Calculated properties

compound; symmetry; experiment; theory; computed band-gap energy [eV]
MnTiI2Cl2; P-3m1, trigonal; -; HSE06 hybrid DFT; 2.08
CuSe2; Pa-3, cubic; band gap 0 eV (a metal, no gap); r2SCAN meta-GGA; 0.00
TlCaBr3; Pnma, orthorhombic; -; HSE06 hybrid DFT; 4.83
PaO2F; Fm-3m, cubic; -; r2SCAN meta-GGA; 2.47
AcVO4; I4_1/a, tetragonal; -; r2SCAN meta-GGA; 3.68
NaScSe2; P3m1, trigonal; -; r2SCAN meta-GGA; 1.39
beta-Li2TiO3; C2/c, monoclinic; -; r²SCANh; 4.50
Bi2NiTiO6; Pc, monoclinic; -; r2SCAN meta-GGA; 2.10
ordered AlOBr0.5Cl0.5; Pmm2, orthorhombic; -; HSE06 hybrid DFT; 5.64
GdAlSi; P-6m2, hexagonal; -; r2SCAN meta-GGA; 0.00
Cs2PbNiBr6; P-6m2, hexagonal; -; r2SCAN meta-GGA; 1.92
LiNiFeF6; C2/m; -; DFT (PBE); 0.29